Crystal	Space group	Case	Theory	Remark	Result	measured
RbBaSbCl6	P312	-	DFT-PBEsol	without LO-TO splitting	highest optical phonon frequency at Γ 239 1/cm	-
HfZr2CN2	Imm2	-	DFT-PBEsol	-	compression modulus 263 GPa	-
TiAlC2	P4/mmm	-	DFT-r2SCAN	-	electronic density of states near the Fermi level (within about 0.2 eV) 0.517 states/eV per atom; ⟨vF⟩ 4.447 10⁵ m/s; shear modulus (VRH average) 116.2 GPa; Young's modulus E in the Hill approximation 297.8 GPa; single-crystal elastic constant C11 387.0 GPa; single-crystal elastic constant C12 173.0 GPa	-
wurtzite CdS	P63mc	-1% uniaxial strain along [0001]	DFT-r2SCAN	-	lowest ω_opt(Γ) (< 0 if imaginary) 42.05 1/cm; lattice thermal conductivity (κxx + κyy + κzz)/3 at 300 K 14.47 W/m-K; in-plane (⊥ c) lattice thermal conductivity at 300 K 14.41 W/m-K; lattice thermal conductivity in the c direction at 300 K 14.61 W/m-K; mean phonon thermal conductivity κph at 300 K, excluding phonon-isotope scattering 15.23 W/m-K	unstrained CdS (P63mc): thermal conductivity = 0.2 W/(cm K) (300 K); unstrained CdS (greenockite, P63mc): thermal conductivity = 14 W/(m K) (in the basal plane), thermal conductivity = 16 W/(m K) (along c)
Hf3Sn	P63/mmc	-	DFT-r2SCAN	-	density 12.65 g/cm^3; average distance from each atom to its closest neighbor 3.116 Å; lattice parameter along the a axis 6.245 Å; c-axis length 5.086 Å; mean bond length between the Hf site and its 12 nearest neighbours 3.120 Å	-
La2Cu2In	Immm	-	HSE12s	-	atomic volume 24.6 A^3/atom	La2Cu2In (P4/mbm): volume = 24.39 Å³/atom (diffraction)
Sn2O3	C2/m	+2% biaxial strain in the (001) plane	r2SCAN+D3(BJ)	-	maximum distance from O to its first-shell neighbors 2.117 Å; lattice strain perpendicular to the (001) planes -0.669 %	-
AlB2-type MnB2	-	+3.38% shear strain between [0001] and [11-20]	DFT (LDA)	-	electronic density of states near the Fermi level (within about 0.4 eV) 0.329 states/eV per atom; largest single-site spin moment (m_max) 2.177 μB	unstrained MnB2 (P6/mmm): ordered moment = 2.6 μB (powder, for Mn, neutron diffraction)
H3BOF4	P-1	at 4.5 GPa	rVV10	-	atomic volume 7.9 A^3/atom	H3BOF4 (P-1) at ambient pressure: volume = 9.84 Å³/atom (diffraction)
MoP	P-6m2	-	DFT-r2SCAN	without LO-TO splitting	highest optical phonon frequency at Γ 409 1/cm	highest zone-centre phonon = 409 cm⁻¹ (single crystal, Raman at room temperature)
Ta2GeC	P63/mmc	-	OFR2	-	computed E_gap 0.00 eV	-
Ca2SSe	R-3m	-1.5% biaxial strain in the (0001) plane	r2SCANh	-	computed Eg^dir 3.923 eV	-